First-principles data

formula & space group & case & functional & remark & result & experiment \\
\hline
anatase (titanium dioxide) & - & +3% [100]/[001] shear strain & DFT-PBEsol & - & lowest zone-center optical phonon frequency (negative if imaginary) 134.3 1/cm; in-plane (⊥ c) lattice thermal conductivity at 300 K 10.37 W/m-K & TiO2 (I41/amd): thermal conductivity = 13.9 W/(m K) (film, 345 nm, in the basal plane, 295 K, beam-offset time-domain thermoreflectance) \\
BiP3S2Te4 & R3m & - & rVV10 & - & lowest zone-center optical phonon frequency (negative if imaginary) -154.0 1/cm & - \\
Ca₂MgSe₃ & P3̄m1 & lattice parameters set to Ca₂MgS₃ values & DFT-HSE06 & - & calculated band gap Eg 2.8 eV & - \\
NbCuZn & P-6m2 & - & DFT-HSE06 & - & atomic volume 15 Å^3/atom & - \\
Ti₂N₂O & I4/mmm & - & PET-MAD-S 1.6 (machine-learned potential) & - & bulk modulus B 162 GPa & - \\
CuAuCdSiTe₄ & I4̄ & - & DFT-r2SCAN & - & a 6.243 angstrom; lattice parameter c 12.05 angstrom; density 6.444 g/cc; avg. NN distance rNN 2.618 angstrom & - \\
Ti₂FeH₂ & I4/mmm & - & DFT-HSE06 & - & mean density of states in a window of roughly ±0.2 eV centred on EF 0.149 states/eV per atom; GH 110.9 GPa; aggregate Young's modulus Y (VRH) 277.6 GPa; single-crystal elastic constant C11 386.8 GPa; single-crystal elastic constant C12 62.40 GPa; single-crystal elastic constant C13 114.6 GPa & - \\
B₃P₂Sb & P3m1 & - & AM05 & - & calculated band gap Eg 0.2 eV & - \\
Pb₃Hf₂ZrO₉ & P3m1 & - & MACE-MPA-0 (machine-learned potential) & - & lowest zone-center optical phonon frequency (negative if imaginary) 30.72 1/cm & - \\
Ga6PAs4Sb & Pmm2 & - & DFT-r2SCAN & without LO-TO splitting & highest-frequency Γ mode without LO–TO splitting 349 1/cm & - \\
Hf₃W₃Ge₂Si & P6̄2m & lattice parameters set to Ti₃W₃Ge₂Si values & DFT-r2SCAN & without LO-TO splitting & highest-frequency Γ mode without LO–TO splitting 486 1/cm & - \\
TiMoS₃Se & P3m1 & ε_[112̄0] = +0.75%, uniaxial & GFN1-xTB (tight binding) & doubtful: it relaxed to a cell whose proportions differ from the given one's by over 8% & atomic volume 18 Å^3/atom & - \\
Na₃NbS₂Se₂ & Fmm2 & - & DFT-PBEsol & - & atomic volume 24 Å^3/atom & - \\
La₂PtAu & Amm2 & - & vdW-DF-C09 & - & mean density of states in a window of roughly ±0.2 eV centred on EF 0.811 states/eV per atom; average vF 4.632 10⁵ m/s & - \\
InGa₂AuAs₄ & Pmm2 & - & DFT-PBEsol & without LO-TO splitting & highest-frequency Γ mode without LO–TO splitting 248 1/cm & - \\
RbSrMg₄ & F4̄3m & - & MACE-MPA-0 (machine-learned potential) & - & atomic volume 34 Å^3/atom & - \\
Y3Cu2PdIn3 & P-62m & - & DFT (LDA) & - & heat of formation -0.6 eV per atom & - \\
Ba₂Tl₂O₅ & Ima2 & - & DFT-r2SCAN & - & a 17.20 angstrom; cell length b 6.283 angstrom; lattice parameter c 6.073 angstrom; density 7.724 g/cc; avg. NN distance rNN 2.269 angstrom; smallest first-neighbour distance of barium 2.650 angstrom & - \\
ordered Rb₀.₂K₀.₈F & C2/m & - & r²SCAN+rVV10 & doubtful & hole effective mass mh* harmonically averaged over directions 2.814 mₑ & - \\
HfGe₃S₂Se₆ & Pm & - & HSE06+D3(BJ) & - & calculated band gap Eg 0.0 eV & - \\
α-vanadium(V) oxide & - & ε_[010] = +4.5%, uniaxial & DFT-r2SCAN & - & energy relative to the unstrained structure 8.970 meV/atom; σ (uniaxial, tension positive) 5.084 GPa & - \\
sodium auride (NaAu) & Fm3̄m & - & DFT-PBEsol & without LO-TO splitting & highest-frequency Γ mode without LO–TO splitting 156 1/cm & - \\
Pt2NiCuAl2 & R3m & - & DFT-HSE06 & - & atomic volume 16 Å^3/atom & - \\
NbPt3Zn2 & P4/mmm & - & DFT-r2SCAN & - & atomic volume 15 Å^3/atom & - \\
B2AsSb & R3m & +2.4% biaxial strain in the (0001) plane & sX-LDA & - & calculated direct band gap 1.305 eV & - \\
La₂PdPtIn₂Ga₄ & C222 & - & DFT-HSE06 & - & mean density of states in a window of roughly ±0.4 eV centred on EF 0.376 states/eV per atom; GH 43.42 GPa; aggregate Young's modulus Y (VRH) 112.3 GPa; maximum zone-centre vibrational frequency of the computational cell 239.1 1/cm; energy of mixing ΔE_mix (reference states: LaPdInGa₂ and LaPtInGa₂, both in space group I4̄m2) -0.993 meV/atom; polycrystalline Poisson's ratio ν (Hill average) 0.293 & - \\
Zr₃Nb₃N₄ & R32 & - & DFT-HSE06 & - & atomic volume 13 Å^3/atom & - \\
In3Ga2P3As2 & Imm2 & +1% biaxial strain in the (001) plane & DFT-r2SCAN & - & energy relative to the unstrained structure 1.545 meV/atom; avg. in-plane stress (+ = tension) 0.999 GPa & - \\
Ba2SeH2 & I4/mmm & +1% biaxial strain in the (100) plane & WC & - & atomic volume 24 Å^3/atom & - \\
LaLuScCu₃ & I4/mmm & - & HISS & - & atomic volume 21 Å^3/atom & - \\
ordered Sc₀.₅In₀.₂₅Ga₀.₂₅N & C2/m & - & HISS & - & calculated band gap Eg 3.6 eV & - \\
ordered Zr₀.₅Hf₀.₅Ru & Fm3̄m & - & DFT-PBEsol & - & bulk resistivity at room temperature 7 μΩ cm & - \\